Calculated properties

Sr2SnS4 (P21/m, no. 11)
functional: rev-vdW-DF2
me*: 0.38 m_e

Mg3La3Zn2Al (P-62m, no. 189)
functional: DFT-r2SCAN
300 K lattice-scattering resistivity in the basal plane: 152.9 μΩ-cm
c-axis ρe-ph at 300 K: 90.61 μΩ-cm
electron-phonon coupling strength λ: 0.585
electron mean free path at 300 K: 2.539 nm

SrBi2O4 (C2/m), +2% uniaxial strain along [001], other dimensions held
functional: r2SCAN+D3(BJ)
remark: without LO-TO splitting
ω_max(Γ): 679 cm^-1

LaIrAl3 (I4mm, no. 107)
functional: DFT-PBEsol
elastic stiffness constant C33: 167.8 GPa
elastic stiffness constant C44: 35.88 GPa
Poisson's ratio from the Hill-averaged bulk and shear moduli: 0.333
longitudinal acoustic velocity (polycrystalline average): 4.623 km/s
speed of sound (shear waves, polycrystal): 2.311 km/s
elastic Debye temperature θD: 285.3 K

PdAu2InSb2 (P-4m2, no. 115)
functional: PET-OMat-S (machine-learned potential)
atomic volume: 23.7 Å³ per atom

ordered Hf0.75Zr0.25Se1.25Te0.75 (P3m1, no. 156), lattice fixed to that of Hf3TiSe5Te3
functional: r2SCAN+rVV10
average nearest-neighbour interatomic distance: 2.733 Å
average Zr-site bond length (6 nearest neighbors): 2.778 Å

beryllium telluride (BeTe) (P42/mnm, no. 136)
functional: DFT-PBEsol
remark: without LO-TO splitting
ω_max(Γ): 511 cm^-1
lab value: BeTe (F-43m): highest zone-centre phonon = 461 cm⁻¹ (film, Raman scattering)

B4P2AsSb (P-4m2, no. 115)
functional: DFT-HSE06
atomic volume: 13.5 Å³ per atom

CsK2BiF6 (R3)
functional: SevenNet-l3i5 (machine-learned potential)
Hill shear modulus: 10.63 GPa
isotropic Young's modulus in the Voigt–Reuss–Hill (VRH) scheme: 27.71 GPa
elastic stiffness constant C11: 45.06 GPa
elastic stiffness constant C12: 21.80 GPa
elastic stiffness constant C13: 16.34 GPa
elastic stiffness constant C33: 24.85 GPa

ordered Mg0.5Cd0.5Mn2Te3 (P3m1, no. 156)
functional: DFT-r2SCAN
remark: not the ground state
largest local magnetic moment (spin contribution): 4.644 Bohr magnetons

D019 Mn3Ge
functional: r2SCAN-L
density of states within about 0.2 eV of the Fermi energy: 0.589 states/eV per atom
spin polarization around the Fermi energy: -18.02 %
largest local magnetic moment (spin contribution): 3.231 Bohr magnetons
lab value: ordered moment = 2 μB (hexagonal, for Mn, neutron diffraction)

TaMoAuPt (Pmmm), on the lattice of TaMoRhPt
functional: DFT (LDA)
density of states within about 0.2 eV of the Fermi energy: 0.957 states/eV per atom
mean magnitude of the group velocity on the Fermi surface: 3.508 10⁵ m/s